DFT results

## O₂S (Aea2), -2% uniaxial strain along [010]
r²SCAN+D3(BJ) results
V/N: 16.7 Å^3/atom
measured: unstrained O2S (Aea2): volume 18.45 Å³/atom (143 K, diffraction)

## Cd₂Hg₂S₃Se (P4/mmm)
PBEsol results
V/N: 20.8 Å^3/atom